Calculated properties

Crystal & Symmetry & System & Theory & Remark & Result & measured \\
\hline
MnP-type nickel monosilicide & Pnma, No. 62 & +1% biaxial strain in the (001) plane & GFN1-xTB (tight binding) & doubtful: it relaxed to a cell whose proportions differ from the given one's by over 8% & cell volume per atom 14.0 Å³/atom & unstrained NiSi (Pnma): volume = 12.15 Å³/atom (diffraction) \\
Li₂MoO₆Ti & R3, No. 146 & - & DFT-PBE & without LO-TO splitting & top zone-centre optical mode 862 cm-1 & - \\
Bi₂LiNaO₆ & R3, No. 146 & - & WC & - & ΔEf -1.23 eV atom⁻¹ & - \\
MgMnSc₄Se₈ & F-43m, No. 216 & - & PET-OMat-S (machine-learned potential) & - & Voigt–Reuss–Hill shear modulus 20.40 GPa; Young's modulus E in the Hill approximation 54.71 GPa; C11 75.20 GPa; C12 48.35 GPa; C44 27.00 GPa & - \\
hafnium germanate & P-42₁m, No. 113 & +2.4% biaxial strain in the (001) plane, other dimensions held & DFT-PBEsol & - & electron band mass 0.38 mₑ & - \\
AlZr₃ & Pm-3m, No. 221 & - & AM05 & - & theoretical bandgap energy 0.00 eV & band gap = 0 eV (a metal, no gap) \\
GeS₂Sn & Cm, No. 8 & -0.75% biaxial strain in the (001) plane & MACE-MPA-0 (machine-learned potential) & - & cell volume per atom 23.1 Å³/atom & - \\
B2 RhY & - & - & PET-OMat-S (machine-learned potential) & - & cell volume per atom 20.2 Å³/atom & volume = 19.77 Å³/atom (diffraction) \\